First-principles data

1. La4SnTe3 (space group I4/mmm, tetragonal): r2SCAN+rVV10 bulk modulus K 58 GPa
2. TiO (space group Fm-3m): r2SCAN bulk modulus K 186 GPa
3. rock salt LaO: r2SCAN+rVV10 bulk modulus K 139 GPa
4. Cd5Te4Se (space group P3m1, trigonal): r2SCAN+rVV10 bulk modulus K 44 GPa
5. monoclinic UFeGe: r2SCAN bulk modulus K 96 GPa
6. Mg3MoO6 (space group R3, rhombohedral): r2SCAN bulk modulus K 154 GPa
7. LiMnTiO4 (space group C2/c, monoclinic): r2SCAN+U bulk modulus K 123 GPa
8. Ta8Fe (space group I4/mmm, tetragonal): r2SCAN bulk modulus K 193 GPa
9. CaDyScSe4 (space group Pnma, orthorhombic): r2SCAN bulk modulus K 60 GPa
10. Ba2Cu2CoO2S2 (space group I4/mmm, tetragonal): r2SCAN bulk modulus K 85 GPa
11. NaSrZrSbO6 (space group F-43m, cubic): r2SCAN+rVV10 bulk modulus K 178 GPa
12. InVO4 (space group Cmcm, orthorhombic): r2SCAN bulk modulus K 87 GPa [experiment: bulk modulus 69 GPa (powder, synchrotron X-ray diffraction in a diamond-anvil cell)]